Simulation summary

[DFT (PBEsol)] Fe7Co4Ni3 in Pm, +0.75% shear strain between [001] and [010]: magnetic moment = 1.82 μB/atom
[DFT (r2SCAN)] CaF2 in Pmc21: volume = 14.2 Å³/atom [measured: CaF2 (Fm-3m): volume = 13.50 Å³/atom (100 K, diffraction)]
[rev-vdW-DF2] MgZnCl4 in P-4m2, +1% uniaxial strain along [110]: electron effective mass = 0.44 m_e
[PET-OMat-S (machine-learned potential)] scandium gallium aluminum nitride Sc₄Ga₃AlN₈ in P3m1, trigonal: shear modulus (Hill average) = 63.85 GPa, Young's modulus (Hill average) = 167.6 GPa, elastic constant C11 = 242.1 GPa, elastic constant C12 = 99.87 GPa, elastic constant C13 = 107.9 GPa, elastic constant C33 = 227.7 GPa